Simulation summary

crystal & space group & system & method & remark & result & expt. \\
\hline
Cs2SnI6 & Fm-3m & (111) surface, 13.3 Å film & PBE+D3 & - & VBM depth below vacuum 5.62 eV & Cs2SnI6 (Fm-3m): ionisation energy 5.92 eV (approximate value, X-ray photoelectron spectroscopy) \\
GaAl2AsSb2 & Imm2, No. 44 & - & GGA-PBEsol & - & calculated band gap Eg 0.54 eV & - \\
InGaAlBP4 & Cm & - & r²SCAN & doubtful: it includes the strain energy of another functional's geometry & ΔEf -0.31 eV per atom & - \\
MoCrSiGe & P21 & - & GGA-PBE & doubtful & total magnetic moment per atom 0.35 μB per atom & - \\
Ti6VW3Si6 & P312, No. 149 & - & r²SCAN & - & mass per unit volume 7.372 g/cc; average nearest-neighbor distance 2.536 Å; length of lattice vector a 7.371 Å; unit cell dimension c 5.066 Å; average nearest-neighbor distance around V (CN = 8) 2.555 Å; average nearest-neighbor distance around W (CN = 8) 2.588 Å & - \\
CdZn2S2Se (100) & Imm2, No. 44 & thickness t = 8.0 Å & HSE06@PBE & - & calculated band gap Eg 2.80 eV & - \\
GeBiSbTe4 & R3m, No. 160 & - & rev-vdW-DF2 & doubtful: it includes the strain energy of another functional's geometry & ΔEf -0.14 eV per atom & - \\
NiCu2 & Fm-3m, No. 225 & - & GGA-PBE & doubtful: it includes the strain energy of another functional's geometry & ΔEf 0.46 eV per atom & - \\
GeSi2N4 & Imma, No. 74 & point defect Ge_Si⁰ (4-fold site), 28-atom simulation cell, with respect to the elemental phases & GGA-PBEsol & - & ΔEf 2.00 eV & - \\
CdSb (010) & Pbca, No. 61 & thickness t = 8.3 Å & DFT-LDA & - & electron affinity χ 4.04 eV & - \\
WMoN2 & P3m1, No. 156 & - & MACE-MPA-0 (machine-learned potential) & without LO-TO splitting & highest optical phonon frequency at Γ 539 cm^-1 & - \\
FeAl & Pm-3m & (110) surface, 8.3 Å film & GGA-PBEsol & - & calculated band gap Eg 0.00 eV & bulk FeAl (Pm-3m): band gap 0 eV (metallic, no gap) \\
CoNiSi4 & R-3m, No. 166 & point defect Cu_Ni, 1 of 4 replaced & GGA-PBEsol & - & length of lattice vector a 3.783 Å; unit cell dimension c 18.57 Å; mean distance between the dopant and its 8 nearest neighbours 2.382 Å; change in average atomic volume 1.085 % & - \\
In2GaAs2Sb & P3m1, No. 156 & - & GGA-PBE & - & density of states within about 0.4 eV of the Fermi energy 0.094 states/eV per atom & - \\
Be2ZnF6 & C222, No. 21 & - & r²SCAN & - & hole effective mass mh* harmonically averaged over directions 3.817 m₀ & - \\
TiSi (100) & Cmmm, No. 65 & thickness t = 10.8 Å & r²SCAN & - & electron work function 3.86 eV & - \\
Cu2WP2Cl2 & - & point defect V_P⁰ in a sheet, calculated in a cell of 28 atoms & GGA-PBE & - & calculated electronic gap between occupied and empty levels 0.154 eV & - \\
delta-WN (11-20) & - & thickness t = 10.0 Å & r²SCAN & - & surface formation energy 1.83 J/m2 & - \\
BN & P-6m2, No. 187 & ultrathin sheet, 3L & DFT-LDA & - & electron affinity χ 1.76 eV & BN (cubic, F-43m): electron affinity -0.3 eV \\
GaAl3P3As & R3m, No. 160 & - & r²SCAN+rVV10 & - & calculated band gap Eg 1.63 eV & - \\
GeSi2C2Sn & P3m1, No. 156 & point defect Ga_Ge, 1 of 9 replaced & GGA-PBE & - & density of states within about 0.4 eV of the Fermi energy 0.126 states/eV per atom & - \\
Zr3Hf3N8 & Imm2, No. 44 & point defect V_Zr⁰ (6-fold site), calculated in a cell of 28 atoms & GGA-PBE & - & calculated max. energy gap near EF 0.830 eV; calculated electronic gap between occupied and empty levels 0.000 eV & - \\
GeCr2SiTe6 & R3, No. 146 & ultrathin sheet, 3L & r²SCAN+rVV10 & - & total magnetic moment per atom 0.60 μB per atom & - \\
SrPd5 & P6/mmm, No. 191 & point defect Zr_Sr, 1 of 6 replaced & GGA-PBEsol & - & density of states within about 0.4 eV of the Fermi energy 0.825 states/eV per atom & - \\